First-principles data

Crystal & Symmetry & System & Functional & Remark & Result & expt. \\
\hline
MgAg3Al & P21/c, monoclinic & (31-2) surface & r2SCAN meta-GGA & - & γ_surf 0.99 J/m^2 & - \\
ZnAlPS & R3m, rhombohedral & - & a model fitted to full electron-phonon transport (PBEsol, on bands fitted to HSE06's) & - & highest direction-averaged electron power factor (PF), modelled by a fit to full matrix elements 17 μW/(cm K²) & - \\
MgTc & Pm-3m, cubic & - & G0W0 from r2SCAN & - & τ_e at 2 eV (G₀W₀) 3.2 fs; electron IMFP at 2 eV (G0W0) 1.8 nm; electron IMFP at 5 eV (G0W0) 1.2 nm; G0W0 quasiparticle lifetime of holes 2 eV below the Fermi level 3.2 fs; inelastic scattering length of holes at 2 eV in the G0W0 approximation 1.0 nm & - \\
Ti5Nb3 & Pmm2 & - & r2SCAN meta-GGA & - & net magnetic moment μ 0.00 μ_B/atom & - \\
CoNi6Al & P4/mmm & - & r2SCAN meta-GGA & - & volume 10.8 Å³ per atom & - \\
GdCo2In & Pmma, orthorhombic & - & r2SCAN+DMFT at 600 K with a fixed double counting & - & relative change in ρ at one-tenth of the assumed scattering rate 43 %; paramagnetic DMFT electronic thermal conductivity at 600 K 18.8 W m-1 K-1 & - \\
TeSe4I & C2/m, monoclinic & (20-3) surface & r2SCAN+rVV10 & perhaps lowered by a distortion & γ_surf 0.19 J/m^2 & - \\
Sc3SeS2 & P63/mmc, hexagonal & (10-12) surface & GGA-PBEsol & - & γ_surf 0.96 J/m^2 & - \\
Cu2NiTeO6 & I212121, orthorhombic & - & r2SCAN+U & - & volume 10.9 Å³ per atom & - \\
GdMoO4F & P21/c & - & r2SCAN+U & - & MFP above which phonons contribute half of κ_L at 300 K from the Boltzmann transport equation with r²SCAN+U 23.5 nm; four-phonon scattering fraction for heat-carrying modes at 300 K from the Boltzmann transport equation with r2SCAN+U 20.5 % & - \\
monoclinic double perovskite Sr2ScNbO6 & - & - & HSE06 hybrid DFT & - & calculated band gap E_g 4.59 eV & - \\
Ir3Cu & Pm-3m, cubic & - & r2SCAN meta-GGA & - & ρ 19.36 g/cm³; ΔE vs. competing phases 217 meV/atom; cohesive energy 6.10 eV/atom; electronic density of states at the Fermi level N(E_F) 1.33 per eV per atom & - \\
Zr4GaGe7 & I-4m2, tetragonal & - & Meep, on r2SCAN & - & photomask dense-line image contrast 91.3 %; mask ΔBF between two pitches 10.2 nm & - \\
MgB4 & Pnma & - & HSE06 hybrid DFT & - & calculated band gap E_g 0.69 eV & - \\
In3Se & R-3m, rhombohedral & - & r2SCAN+rVV10, from the optical spectrum & - & plasma frequency of the conduction electrons 5.85 eV & - \\
BaBi2O4 & C2/m, monoclinic & - & HSE06, on the structure from r2SCAN+rVV10, of the electrons alone, at long wavelengths & - & HSE06 birefringence 0.194; n (HSE06) 2.114 & - \\
TiAlGe & Cmcm, orthorhombic & - & r2SCAN with the coupling to phonons & - & electronic heat capacity coefficient γ_el (r2SCAN functional) 3.56 mJ/(mol K²) & - \\
Mg2HgZn2Se5 & I-4m2, tetragonal & - & r2SCAN+rVV10 & - & net magnetic moment μ 0.00 μ_B/atom & - \\
Hg8In & C2/m, monoclinic & (111) surface & r2SCAN+rVV10 & - & work function Φ 4.28 eV & - \\
SrZn2O3 & Immm & - & r2SCAN meta-GGA & - & high-frequency dielectric constant 4.14; min. optical phonon freq. (Γ point) 96 cm⁻¹; highest zone-centre vibrational frequency including the LO shift 647 cm⁻¹; average polar-mode frequency ⟨ω⟩ 165 cm⁻¹; minimum eigenvalue of the static dielectric tensor 13.13 & - \\
Fe7Al3 & C2/m, monoclinic & - & r2SCAN+rVV10 & - & volume 12.2 Å³ per atom & - \\
Cu2ZnSiSe2S2 & C2, monoclinic & - & DD-r2SCANH with spin-orbit coupling & - & bandgap difference (lowest direct − fundamental, DD-r2SCANH) 0.00 eV & - \\
Ba5Si8O21 & C2/c, monoclinic & temperature: 300 & PET-MAD, anharmonic (SCPH), on a structure that the potential relaxed and DFT didn't & - & lowest static mode wavenumber in the superlattice at 300 K from SCPH using a machine-learned force field -30 cm⁻¹; lowest static optical phonon frequency at Γ, if that mode is polar (SCPH, ML potential, 300 K) -30 cm⁻¹; σ^A (300 K, SCPH, MLIP, incl. zero-point motion) 0.22; anharmonicity measure σ^A at 300 K without zero-point motion (SCPH, machine-learned potential) 0.21 & - \\
Fe4Ni & Fmmm, orthorhombic & - & r2SCAN meta-GGA & - & mean imaginary relative permittivity ε″ due to interband transitions in the 800–2500 nm range 20.7; average 700–1350 nm optical absorption per particle volume for a small spherical nanoparticle in water 5.9 μm² per μm³; average 400–700 nm optical absorption per particle volume for a small spherical nanoparticle in water 15.4 μm² per μm³ & - \\
Mn2AgZn9 & P4/mmm & - & r2SCAN meta-GGA & - & largest local moment 3.58 μB; magnetic polarization J 0.00 T; abs((N_↑ − N_↓)/(N_↑ + N_↓)) at E_F 0.00 % & - \\
Sc3TiN4 & Cmmm, orthorhombic & - & Meep, on r2SCAN & - & wire-grid extinction ratio (ER) at λ = 365 nm 16.1 dB; wire-grid transmission for the passed polarisation at 365 nm 73 % & - \\
Ti4NbIn3 & I4/mmm, tetragonal & - & r2SCAN meta-GGA & - & calculated band gap E_g 0.00 eV & - \\
face-centered cubic Sr & - & (100) surface & r2SCAN meta-GGA & - & work function Φ 2.55 eV & Sr (fcc, Fm-3m): work function = 2.59 eV \\
Li2RuO3 & C2/m & (10-1) surface & r2SCAN meta-GGA & - & γ_surf 1.03 J/m^2 & - \\
BaSbF5 & Pbcm, orthorhombic & - & r2SCAN+rVV10 & - & volume 17.0 Å³ per atom & volume = 17.44 Å³/atom (diffraction) \\
Hg2BeTe3 & Cc, monoclinic & temperature: 300 & r2SCAN+rVV10 & - & κ_L along c at 300 K (r2SCAN-BTE) 0.64 W m-1 K-1; gain in phonon thermal conductivity at 300 K on removing isotope scattering (r2SCAN with a dispersion correction) 0.2 % & - \\
TaGa2 & Cmcm, orthorhombic & - & r2SCAN meta-GGA & - & ΔE_f -0.23 eV/atom & - \\